compound; space group; system; functional; remark; result; expt.
scheelite-type yttrium orthovanadate; -; Zn_V, 1-in-4 replacement; DFT-HSE06; -; "computed widest gap in the density of states around E_F 1.749 eV; computed ε(lowest unoccupied) − ε(highest occupied) 0.264 eV; total magnetic moment per cell 3 μ_B; largest on-site spin moment 0.786 μ_B"; undoped YVO4 (I41/amd): band gap 3.8 eV
chalcopyrite CdGeP2; I-42d; Sn substituting for P, 1 in 16; DFT-r2SCAN; -; "computed widest gap in the density of states around E_F 0.254 eV; computed ε(lowest unoccupied) − ε(highest occupied) 0.127 eV"; undoped CdGeP2 (chalcopyrite, I-42d): band gap 1.72 eV (298 K, direct)
MgCN2 (magnesium cyanamide); I-42d; B_C, 1-in-8 replacement; HSE12s; -; "computed widest gap in the density of states around E_F 3.403 eV; computed ε(lowest unoccupied) − ε(highest occupied) 1.819 eV; total magnetic moment per cell 1 μ_B; largest on-site spin moment 0.386 μ_B"; -
GaIn2P2As; Cm; -; RS-DDH; -; "computed widest gap in the density of states around E_F 1.055 eV; computed ε(lowest unoccupied) − ε(highest occupied) 1.055 eV"; -
Ag3NaK2C6N6; P-31m; V_N^×, supercell of 36 atoms; DD-RSH-CAM; doubtful: the step to a band edge, which was taken from another method's bands, may not hold here; "computed widest gap in the density of states around E_F 4.646 eV; computed ε(lowest unoccupied) − ε(highest occupied) 4.646 eV"; -
Mo2S3Se; P-6m2; Se_Mo^× (site 2 of 3), supercell of 36 atoms; DFT-HSE06; -; "computed widest gap in the density of states around E_F 0.220 eV; computed ε(lowest unoccupied) − ε(highest occupied) 0.000 eV"; Mo2S3Se (alloy, P63/mmc): optical gap 1.79 eV (1 layer, photoluminescence)
SrTa4O11; P6322; -; sX-LDA; -; "computed widest gap in the density of states around E_F 4.694 eV; computed ε(lowest unoccupied) − ε(highest occupied) 4.694 eV"; -
ZnCd3Se4; P-43m; Zn_Cd^×, supercell of 32 atoms; DD-RSH-CAM; -; "computed widest gap in the density of states around E_F 1.782 eV; computed ε(lowest unoccupied) − ε(highest occupied) 1.782 eV"; -
W2GaCuO8; C2/c; F_O (next to 1 Cu and 2 W), 1-in-32 replacement; DFT-HSE06; doubtful; computed widest gap in the density of states around E_F 0.980 eV; -
Sn2Pt2NbSc; Pmn2_1; Sn_Pt^× (next to 1 Nb, 3 Sc and 4 Sn), supercell of 24 atoms; MS1; -; "computed widest gap in the density of states around E_F 0.252 eV; computed ε(lowest unoccupied) − ε(highest occupied) 0.000 eV"; -
wurtzite beryllium oxide; P6_3mc; -; PBEsol+SOC; -; "computed widest gap in the density of states around E_F 7.478 eV; computed ε(lowest unoccupied) − ε(highest occupied) 7.478 eV"; band gap 10.5 eV (300 K, average over anisotropy)
In3Cs; I-4m2; -; DFT-HSE06; -; "computed widest gap in the density of states around E_F 0.214 eV; computed ε(lowest unoccupied) − ε(highest occupied) 0.214 eV"; -
K2N2O5; P1; Se substituting for O (site 2 of 5), 1 in 20; DFT-PBEsol; -; "computed widest gap in the density of states around E_F 1.575 eV; computed ε(lowest unoccupied) − ε(highest occupied) 1.575 eV"; -
kosmochlor (CrNaSi2O6); -; V_Na^×, supercell of 40 atoms; DD-r2SCANH; -; "computed widest gap in the density of states around E_F 4.602 eV; total magnetic moment per cell 11 μ_B; largest on-site spin moment 2.596 μ_B"; -
PdRb3F5; P4/mbm; Cl_F (next to 4 Rb), 1-in-20 replacement; DFT (LDA); -; "computed widest gap in the density of states around E_F 2.052 eV; computed ε(lowest unoccupied) − ε(highest occupied) 2.052 eV"; -
ZrCu2S3; -; As_S (next to 2 Cu and 2 Zr) in a sheet, 1-in-18 replacement; DFT (LDA); -; "computed widest gap in the density of states around E_F 0.699 eV; computed ε(lowest unoccupied) − ε(highest occupied) 0.000 eV"; -
Y2CN2O2; P-3m1; P_N, 1-in-18 replacement; DFT-r2SCAN; -; "computed widest gap in the density of states around E_F 4.001 eV; computed ε(lowest unoccupied) − ε(highest occupied) 4.001 eV"; -
AgH4WNS4; I-4; Se_N, 1-in-4 replacement; HSE06+D3(BJ); -; "computed widest gap in the density of states around E_F 1.498 eV; computed ε(lowest unoccupied) − ε(highest occupied) 0.703 eV; total magnetic moment per cell 1 μ_B; largest on-site spin moment 0.605 μ_B"; -
AuSr4N2I; R-3m; Te_I, 1-in-4 replacement; r2SCAN+D4; doubtful; computed widest gap in the density of states around E_F 0.678 eV; -
InGa4Al2N7; Cm; neutral Ga-on-Al antisite (site 1 of 2), 42-atom cell; DFT-PBEsol; doubtful: it relaxed to a cell whose proportions differ from the given one's by over 8%; "computed widest gap in the density of states around E_F 0.995 eV; computed ε(lowest unoccupied) − ε(highest occupied) 0.995 eV"; -
CaOCl; -; V_Cl^× in a sheet, supercell of 24 atoms; DFT (LDA); doubtful; computed widest gap in the density of states around E_F 2.350 eV; -
MgBaAsH; P3m1; -; DFT-HSE06; -; "computed widest gap in the density of states around E_F 2.470 eV; computed ε(lowest unoccupied) − ε(highest occupied) 2.470 eV"; -
Li2BaGeO4; I-42m; Ga substituting for Ge, 12.5% Ga; DFT-PBEsol; -; "computed widest gap in the density of states around E_F 3.760 eV; computed ε(lowest unoccupied) − ε(highest occupied) 0.000 eV"; -
InN; F-43m; Ni substituting for In, 1 in 16; PBE0; -; "computed widest gap in the density of states around E_F 1.245 eV; computed ε(lowest unoccupied) − ε(highest occupied) 1.245 eV; total magnetic moment per cell 3 μ_B; largest on-site spin moment 1.884 μ_B"; undoped InN (zincblende, F-43m): band gap 0.61 eV (direct)
Cu3PSe4; Pmn21; Nb substituting for Cu (site 1 of 2), 1 in 12; HISS+SOC; -; "computed widest gap in the density of states around E_F 1.029 eV; computed ε(lowest unoccupied) − ε(highest occupied) 1.029 eV"; Cu3PSe4 (Pmn21): optical gap 1.4 eV (at room temperature, by diffuse reflectance, on a powder)
Rb2LaBiSe4; P2/m; -; M11; -; "computed widest gap in the density of states around E_F 6.803 eV; computed ε(lowest unoccupied) − ε(highest occupied) 6.803 eV"; -
Au2RbPSe4; I222; Ge_P, 1-in-4 replacement; DFT-PBEsol; -; "computed widest gap in the density of states around E_F 0.503 eV; computed ε(lowest unoccupied) − ε(highest occupied) 0.000 eV"; -
RhYH6; R-3m; Hf_Y, 1-in-8 replacement; DFT-HSE06; -; "computed widest gap in the density of states around E_F 1.478 eV; computed ε(lowest unoccupied) − ε(highest occupied) 0.000 eV"; -
YGaN2; P3m1; Ti substituting for Y, 1 in 9; DFT-HSE06; -; "computed widest gap in the density of states around E_F 1.871 eV; computed ε(lowest unoccupied) − ε(highest occupied) 0.000 eV"; -
Ca3Sr5Si4; Pm; -; r2SCAN+D3(BJ)-ATM; -; "computed widest gap in the density of states around E_F 0.647 eV; computed ε(lowest unoccupied) − ε(highest occupied) 0.647 eV"; -
magnesium aluminate spinel; -; -; GW (G₀W₀@HSE06); -; "computed widest gap in the density of states around E_F 8.600 eV; computed ε(lowest unoccupied) − ε(highest occupied) 8.600 eV"; -
Tl2SiSe3; P-1; I_Se (site 3 of 3), x_I = 5.56%; SOGGA; -; "computed widest gap in the density of states around E_F 0.930 eV; computed ε(lowest unoccupied) − ε(highest occupied) 0.000 eV"; undoped Tl2SiSe3 (phase not stated): band gap 2.1 eV